First-principles data

Ba2PdCuAl6 (R-3m) / PBEsol / bulk modulus 64 GPa
BaSrZnP2 (Cmc21) / PBE0 / calculated band gap 2.00 eV
PtAuAg2 (R3m) / PBEsol / density of states within about 0.2 eV of the Fermi energy 0.345 states/eV per atom / mean carrier speed at the Fermi energy 9.358 10⁵ m/s
MnP-type platinum silicide, under biaxial strain of +1.5% in the (100) plane / PBEsol / calculated band gap 0.00 eV [lab value: unstrained PtSi (B31, Pnma): band gap 0 eV (a metal, no gap)]
HgSnS2 (R-3m) / PBEsol / density of states within about 0.2 eV of the Fermi energy 0.185 states/eV per atom
Y2ScInN4 (P4mm), under biaxial strain of +1% in the (001) plane / SCAN / calculated band gap 0.87 eV
TiSi4TaC6 (P3m1), under biaxial strain of +2.4% in the (10-10) plane / PBEsol (remark: doubtful) / resistivity ρ at 300 K 155.8 uOhm cm
rhombohedral bismuth / HSE12s / average volume per atom 36.0 Å³ per atom [lab value: volume 35.39 Å³/atom (diffraction)]
Hg4ZnSe2Te3 (R3m), -1% biaxial strain in the (11-20) plane / GAM / calculated band gap 0.00 eV
Ba2BiSbO6 (R-3), under biaxial strain of +1% in the (0001) plane / PET-OMAD-S (machine-learned potential) / average volume per atom 15.8 Å³ per atom [lab value: unstrained Ba2BiSbO6 (R-3): volume 15.66 Å³/atom (diffraction)]
Hf2TiPt9 (P-3m1), under biaxial strain of -2.25% in the (0001) plane / PET-OMAD-S (machine-learned potential) (remark: without LO-TO splitting) / highest optical phonon frequency at Γ 203 cm-1
Sr2CuInO3Te (P4/nmm) / GW (G₀W₀@r²SCAN) / calculated band gap 1.09 eV